First-principles data

crystal & symmetry & case & measured & method & remark & maximum zone-center phonon frequency (no LO-TO splitting) [cm^-1] \\
\hline
MgRbSbI$_6$ & P312, no. 149 & P = 8 GPa & - & PET-OMAD-S (machine-learned potential) & without LO-TO splitting & 289 \\
SnSb2S2Te2 & R3m & +2.4% uniaxial strain along [1-100] & - & r2SCAN+rVV10 & without LO-TO splitting & 236 \\
KAsF$_6$ & R$\bar{3}$, no. 148 & - & highest zone-centre phonon 703 cm⁻¹ (powder, infrared absorption) & DFT-r2SCAN & without LO-TO splitting & 677 \\
D019 SnFe$_3$ & - & (0001) plane strained biaxially by +2.4%, remaining dimensions unchanged & - & MACE-MPA-0 (machine-learned potential) & without LO-TO splitting & 175 \\
ZnTi & P4/nmm, no. 129 & fixed TiAg cell & - & DFT-HSE06 & without LO-TO splitting & 204 \\
Sn$_2$ZrS$_2$Se$_4$ & C2/m, no. 12 & - & - & rev-vdW-DF2 & without LO-TO splitting & 285 \\
Hf5Cr & Cmmm & on the lattice of Ti5Cr & - & PET-OMat-S (machine-learned potential) & without LO-TO splitting & 259 \\
HgBa$_2$O$_2$Br$_2$ & C2/m, no. 12 & uniaxial strain ∥ [001]: -1.2% & - & DFT-PBEsol & without LO-TO splitting & 578 \\
Na$_2$AsPS$_4$ & P1, no. 1 & uniaxial strain ∥ [001]: +1% & - & DFT-r2SCAN & without LO-TO splitting & 510 \\
Li2ClI & I-42d & +1.5% biaxial strain in the (001) plane & - & DFT-PBEsol & without LO-TO splitting & 380 \\
D019 Ti3Sn & P63/mmc & - & - & DFT-PBEsol & without LO-TO splitting & 270 \\
GaZn$_2$HgBa & Imm2, no. 44 & P = 2 GPa & - & DFT-PBEsol & without LO-TO splitting & 186 \\